* monoclinic InAl₃Sb₂As₂ (Cm): rSCAN volume 27.4 Å³/atom
* Cu2Sb-type MnAlGe (P4/nmm), at 20 GPa: HSEsol (remark: without LO-TO splitting) maximum zone-center phonon frequency (no LO-TO splitting) 425 cm^-1
* Ag2SnGeBr6 (R3), -1.5% uniaxial strain along [0001]: DFT-PBEsol lowest zone-center optical phonon frequency (negative if imaginary) 31.76 cm^-1
* tetragonal V₄Si₃GeS₄ (I-42m): SCAN calculated VBM–CBM gap 0.00 eV
* ZrTiO4 (C2), +1.5% biaxial strain in the (001) plane: DFT-r2SCAN length of lattice vector a 5.621 Å, lattice parameter b 5.634 Å, c 5.666 Å, mass per unit volume 4.287 g cm⁻³, avg. NN distance r_NN 1.926 Å, smallest first-neighbour distance of oxygen 1.858 Å [lab value: unstrained ZrTiO4 (orthorhombic, Pbcn): density 5.15 g/cm³ (theoretical density from unit cell)]
* trigonal titanium tantalum germanide Ti₃TaGe₂ (P-3m1): DFT-HSE06 (remark: without LO-TO splitting) maximum zone-center phonon frequency (no LO-TO splitting) 316 cm^-1
* hexagonal tungsten vanadium carbide W₂V₃C₅ (P-6m2): PBEsol+DMFT maximum PM-phase persistent d-shell moment 0.257 Bohr magnetons, largest instantaneous d-electron local moment 1.751 Bohr magnetons, m*/m_band 1.212
* monoclinic magnesium zinc sulfide Mg₃Zn₂S₅ (C2/m): DFT-r2SCAN volume 17.1 Å³/atom
* hexagonal scandium copper silicide ScCuSi (P6₃/mmc), ε_biax = +1.6% in the (0001) plane, all other strains zero: DFT-r2SCAN calculated VBM–CBM gap 0.00 eV
* CrFe4Co (F-43m): r²SCAN+rVV10 volume 12.4 Å³/atom
* orthorhombic yttrium platinum phosphide Y₂PtP (Amm2): vdW-DF2 D(E) averaged from about 0.2 eV below to about 0.2 eV above E_F 0.535 states/eV per atom, average electron speed at the Fermi level 3.970 10⁵ m/s
* F (Fmmm), at 2 GPa: DFT (LDA) (remark: without LO-TO splitting) maximum zone-center phonon frequency (no LO-TO splitting) 902 cm^-1
* fluorite calcium fluoride, uniaxially strained by +1% along [110]: DFT-PBEsol volume 13.3 Å³/atom [lab value: unstrained CaF2 (Fm-3m): volume 13.59 Å³/atom (298 K, diffraction)]
* monoclinic scandium indium aluminum nitride Sc₂InAlN₄ (P2/m): PBE0-1/3 calculated minimum direct energy gap 4.052 eV
* tetragonal Ti-Pt-Pd compound TiPt₆Pd (P4/mmm): DFT-r2SCAN (remark: without LO-TO splitting) maximum zone-center phonon frequency (no LO-TO splitting) 197 cm^-1
* vanadium aluminum carbide MAX phase, ε_biax = -1.5% in the (11-20) plane, all other strains zero: DFT (LDA) D(E) averaged from about 0.2 eV below to about 0.2 eV above E_F 0.519 states/eV per atom, total energy per atom referenced to zero strain 8.218 meV atom⁻¹, avg. in-plane stress (+ = tension) -7.776 GPa